Q: What does PET-OMAD-S (machine-learned potential) give for CdBeSSe in No. 156?
A: The C44 is 22.88 GPa, the Poisson's ratio from the Hill-averaged bulk and shear moduli is 0.322, the longitudinal sound speed in the polycrystalline material is 4.566 km s⁻¹, the transverse acoustic velocity v_T in polycrystalline form is 2.342 km s⁻¹ and the Debye temperature Θ_D from the average sound velocity is 284.8 K.

Q: What does PBE+D3(BJ) give for SnSSe in P3m1 (on the lattice of GeSSe)?
A: The C44 is 16.90 GPa.

Q: What does rigid-ion Morse (force field) give for Mg2Zn5O7 in R3m?
A: The C44 is 30.71 GPa, the Poisson's ratio from the Hill-averaged bulk and shear moduli is 0.385, the longitudinal sound speed in the polycrystalline material is 6.212 km s⁻¹, the transverse acoustic velocity v_T in polycrystalline form is 2.689 km s⁻¹ and the Debye temperature Θ_D from the average sound velocity is 397.4 K.

Task: estimate the PET-OMat-S (machine-learned potential) result for hexagonal WSi2.
Answer: C44 121.9 GPa

Task: estimate the EAM (force field) result for PdNi2 in No. 164.
Answer: C44 47.11 GPa

Task: estimate the PET-MAD-S 1.6 (machine-learned potential) result for LiCuCl2 in P4/mmm.
Answer: C44 20.19 GPa

Q: What does GGA-PBEsol give for rock-salt HfN in No. 225?
A: The C44 is 122.4 GPa, the Poisson's ratio from the Hill-averaged bulk and shear moduli is 0.258, the longitudinal sound speed in the polycrystalline material is 6.065 km s⁻¹, the transverse acoustic velocity v_T in polycrystalline form is 3.466 km s⁻¹ and the Debye temperature Θ_D from the average sound velocity is 510.0 K.
As measured, it has a C44 of 150 GPa (rock salt), a Poisson's ratio of 0.28 (sound velocity) and a Debye temperature of 421 K (calorimetric).

Q: What does GGA-PBE give for Ga4Sb3Bi in No. 115?
A: The C44 is 28.39 GPa.

Task: estimate the MACE-MPA-0 (machine-learned potential) result for Fe3Co4Ni2Si3 in No. 164.
Answer: C44 47.33 GPa, Poisson's ratio from the Hill-averaged bulk and shear moduli 0.392, longitudinal sound speed in the polycrystalline material 6.112 km s⁻¹, transverse acoustic velocity v_T in polycrystalline form 2.579 km s⁻¹ and Debye temperature Θ_D from the average sound velocity 388.5 K

Q: What does GFN1-xTB (tight binding) give for Ge3Sn in No. 115?
A: The C44 is 33.38 GPa, the Poisson's ratio from the Hill-averaged bulk and shear moduli is 0.322, the hardness (Vickers, empirical estimate) is 4.203 GPa, the longitudinal sound speed in the polycrystalline material is 4.449 km s⁻¹, the transverse acoustic velocity v_T in polycrystalline form is 2.279 km s⁻¹ and the Debye temperature Θ_D from the average sound velocity is 256.3 K.

Task: estimate the rVV10 result for fcc Cu.
Answer: C44 75.17 GPa, Poisson's ratio from the Hill-averaged bulk and shear moduli 0.343, longitudinal sound speed in the polycrystalline material 4.821 km s⁻¹, transverse acoustic velocity v_T in polycrystalline form 2.358 km s⁻¹ and Debye temperature Θ_D from the average sound velocity 342.7 K
In the lab, it shows a C44 of 75.5 GPa (fcc, single crystal, 298 K, adiabatic), a Poisson's ratio of 0.35 (fcc, 293 K), a longitudinal speed of sound of 4600 m/s (293 K), a transverse speed of sound of 2270 m/s (298 K, rolled) and a Debye temperature of 343 K (low-temperature value).

Q: What does rigid-ion Morse (force field) give for CuScSn2O6 in No. 146?
A: The C44 is 72.52 GPa, the Poisson's ratio from the Hill-averaged bulk and shear moduli is 0.261, the longitudinal sound speed in the polycrystalline material is 6.320 km s⁻¹, the transverse acoustic velocity v_T in polycrystalline form is 3.592 km s⁻¹ and the Debye temperature Θ_D from the average sound velocity is 525.6 K.

Q: What does GGA-PBE give for Pb2AlTaO6 in Fm-3m?
A: The C44 is 107.0 GPa, the Poisson's ratio from the Hill-averaged bulk and shear moduli is 0.280, the longitudinal sound speed in the polycrystalline material is 5.491 km s⁻¹, the transverse acoustic velocity v_T in polycrystalline form is 3.037 km s⁻¹ and the Debye temperature Θ_D from the average sound velocity is 435.2 K.

Task: estimate the PET-MAD-S 1.6 (machine-learned potential) result for ZnSiN2 in No. 156.
Answer: C44 82.59 GPa

Q: What does DFT-LDA give for YCd4SbO4 in No. 123?
A: The C44 is 30.59 GPa.

Task: estimate the SevenNet-l3i5 (machine-learned potential) result for MoSiC2 in No. 186.
Answer: C44 29.43 GPa

Q: What does PET-OMat-S+D3(BJ) (machine-learned potential) give for Sc4GaAl2N7 in No. 160?
A: The C44 is 117.2 GPa.

Task: estimate the rigid-ion Morse (force field) result for MnCoTi2O6 in R3 (remark: not the ground state).
Answer: C44 49.49 GPa, Poisson's ratio from the Hill-averaged bulk and shear moduli 0.295, longitudinal sound speed in the polycrystalline material 7.268 km s⁻¹, transverse acoustic velocity v_T in polycrystalline form 3.922 km s⁻¹ and Debye temperature Θ_D from the average sound velocity 587.7 K

Task: estimate the PET-OMat-S (machine-learned potential) result for K2TiMoO6 in No. 123.
Answer: C44 96.03 GPa, Poisson's ratio from the Hill-averaged bulk and shear moduli 0.216, longitudinal sound speed in the polycrystalline material 8.243 km s⁻¹, transverse acoustic velocity v_T in polycrystalline form 4.961 km s⁻¹ and Debye temperature Θ_D from the average sound velocity 705.6 K

Task: estimate the SevenNet-0 (machine-learned potential) result for BiGaO3 in No. 194.
Answer: C44 80.71 GPa, Poisson's ratio from the Hill-averaged bulk and shear moduli 0.366, longitudinal sound speed in the polycrystalline material 5.043 km s⁻¹, transverse acoustic velocity v_T in polycrystalline form 2.321 km s⁻¹ and Debye temperature Θ_D from the average sound velocity 324.2 K

Q: What does SevenNet-l3i5 (machine-learned potential) give for Ba2InNbO6 in P4/mmm?
A: The C44 is 66.29 GPa.

Task: estimate the MACE-MPA-0 (machine-learned potential) result for Sr2TiHfO6 in No. 99.
Answer: C44 76.17 GPa, Poisson's ratio from the Hill-averaged bulk and shear moduli 0.249, longitudinal sound speed in the polycrystalline material 6.282 km s⁻¹, transverse acoustic velocity v_T in polycrystalline form 3.630 km s⁻¹ and Debye temperature Θ_D from the average sound velocity 505.4 K

Task: estimate the AM05 result for face-centered cubic Ag.
Answer: C44 54.07 GPa, Poisson's ratio from the Hill-averaged bulk and shear moduli 0.361, longitudinal sound speed in the polycrystalline material 3.876 km s⁻¹, transverse acoustic velocity v_T in polycrystalline form 1.808 km s⁻¹ and Debye temperature Θ_D from the average sound velocity 237.4 K
Experimentally, Ag (Fm-3m) has a C44 of 46.1 GPa, a Poisson's ratio of 0.37 (fcc, annealed), a longitudinal speed of sound of 3.6 km/s (approximate), a transverse speed of sound of 1.6 km/s (isotropic) and a Debye temperature of 214 K (from elastic constants, from experimental elastic constants).

Task: estimate the PET-OMAD-S (machine-learned potential) result for AlTaCSi in No. 160.
Answer: C44 77.41 GPa, Poisson's ratio from the Hill-averaged bulk and shear moduli 0.283, longitudinal sound speed in the polycrystalline material 5.921 km s⁻¹, transverse acoustic velocity v_T in polycrystalline form 3.255 km s⁻¹ and Debye temperature Θ_D from the average sound velocity 459.3 K